First-principles data

cubic RhPtAs (F4̄3m); AM05; volume per atom: 15.8 Å^3/atom
tetragonal NiCu₂Zn (P4/mmm); GGA-PBEsol; electron-phonon resistivity at 300 K: 3.8 uOhm cm
trigonal SnSi₅ (P3m1), +1.5% biaxial strain in the (0001) plane; r²SCAN; volume per atom: 22.9 Å^3/atom
tetragonal ZrIr₅P (P4/mmm); r2SCAN+SOC; N(E) within ~0.2 eV of E_F: 0.473 states/eV per atom
tetragonal BaPtSn₂Si (I4mm); r²SCAN; volume per atom: 24.4 Å^3/atom
ZrTi2TaN4 (P2/m); HSE06; calculated energy band gap: 0.00 eV
Sr2Ni2Ru2Si3Ge (C2); HSE12s+SOC; N(E) within ~0.2 eV of E_F: 0.241 states/eV per atom
tetragonal Mg₃SnS₄ (P4/mmm), +1.8% shear strain between [100] and [001]; r2SCAN+SOC; N(E) within ~0.2 eV of E_F: 0.018 states/eV per atom; strain energy per atom: 0.759 meV/atom; tangential stress: 0.688 GPa
tetragonal LaCoSi (P4/nmm); SevenNet-0 (machine-learned potential); ΔH_f: -0.71 eV/atom
monoclinic In₅Al₂GaN₈ (Cm); GGA-PBEsol; highest Γ-point phonon frequency of the simulation cell: 697.4 cm-1; enthalpy of mixing ΔH_mix from the Cm end members In₅Al₃N₈ and In₅Ga₃N₈: 0.587 meV/atom
zincblende ZnS (F4̄3m), -2% biaxial strain in the (110) plane; PBEsol on HSE06 bands + spin-orbit coupling; electron mobility averaged over all directions at 300 K: 466.3 cm2/V·s; average in-plane electron mobility at 300 K (strain plane): 453.1 cm2/V·s; electron mobility μ_e normal to the strain plane at 300 K: 492.5 cm2/V·s; orientation-averaged mobility of holes at 300 K: 65.57 cm2/V·s; μ_h (strain-plane average, 300 K): 84.77 cm2/V·s; out-of-plane hole mobility at 300 K (normal to the strain plane): 27.16 cm2/V·s; vs measured: unstrained ZnS (F-43m): electron mobility = 110 cm²/(V s) (295 K); unstrained ZnS (cubic, F-43m): hole mobility = 0.001 m²/(V s), or 10 cm²/(V s) (298 K)
rhombohedral BaAl₂PbO₆ (R3̄); HISS (remark: without LO-TO splitting); highest phonon wavenumber at q = 0 (without LO–TO splitting): 633 cm-1
hexagonal PuCl₃ (P6₃/m), +4.5% biaxial strain in the (0001) plane; r²SCAN (remark: doubtful); N(E) within ~0.2 eV of E_F: 1.249 states/eV per atom; spin polarization near E_F: 100 %
InAl2BN4 (P-42m); r²SCAN (remark: without LO-TO splitting); highest phonon wavenumber at q = 0 (without LO–TO splitting): 760 cm-1
orthorhombic Zr₂CN (Pmmn), on the lattice of Nb2CN; HSE06; calculated energy band gap: 0.00 eV
spinel ZnGa2O4 (Fd-3m), +1.5% uniaxial strain along [110]; GGA-PBEsol (remark: without LO-TO splitting); highest phonon wavenumber at q = 0 (without LO–TO splitting): 677 cm-1; vs measured: unstrained ZnGa2O4 (Fd-3m): highest zone-centre phonon = 714 cm⁻¹ (Raman)
tetragonal In₃Ga₂P₅ (I4̄m2); PET-OMAD-S (machine-learned potential); compression modulus: 69 GPa
monoclinic CaNbSbO₆ (Cm); GGA-PBEsol; compression modulus: 92 GPa
monoclinic CaLaAgTe₃ (P2₁/m); PET-OMat-S (machine-learned potential); ΔH_f: -1.25 eV/atom
V4C (I41/amd); PET-OMat-S (machine-learned potential) (remark: without LO-TO splitting); highest phonon wavenumber at q = 0 (without LO–TO splitting): 669 cm-1
beta-MnB; PET-OMat-S (machine-learned potential); lowest optical phonon frequency at Γ (imaginary shown as negative): 227.8 cm-1
TiVC (R-3m); SG4; ΔH_f: -0.58 eV/atom
orthorhombic Hf₃InN (Cmcm); r2SCAN+SOC; calculated energy band gap: 0.00 eV
monoclinic Mo₂WRu₃Ni₆ (C2/m), -1.2% biaxial strain in the (001) plane; r²SCAN (remark: without LO-TO splitting); highest phonon wavenumber at q = 0 (without LO–TO splitting): 269 cm-1
AlHf4N4 (I4/m); MACE-MPA-0 (machine-learned potential); lowest optical phonon frequency at Γ (imaginary shown as negative): 82.31 cm-1
tetragonal Ta₂MoW₅ (P4̄m2); GGA-PBEsol (remark: without LO-TO splitting); highest phonon wavenumber at q = 0 (without LO–TO splitting): 240 cm-1
orthorhombic Ba₂CdO₃ (Immm); TASK; electron effective mass m*: 0.48 m_e
NbVAl2 (I4/mmm); r²SCAN; ρ_0λ within the basal plane: 12.11 10⁻¹⁶ Ω m²; out-of-plane (c-axis) ρλ product: 7.785 10⁻¹⁶ Ω m²
tetragonal NbWRu₆Si₄ (I4/mmm), -0.5% uniaxial strain along [001]; HSE06; N(E) within ~0.4 eV of E_F: 0.346 states/eV per atom
monoclinic CaLa₃Pd₂Zn₄ (C2); PET-OMAD-S (machine-learned potential); polycrystalline transverse sound velocity: 1.696 km/s; Debye temperature derived from elastic moduli: 203.0 K
rhombohedral Li₂HfCl₆ (R3̄), -1% uniaxial strain along [11-20]; optB88-vdW; strain energy per atom: 0.328 meV/atom; longitudinal stress in uniaxial tension (+) or compression (−): -0.481 GPa
rhombohedral AgCu₅ (R32); r2SCAN+SOC; volume per atom: 12.5 Å^3/atom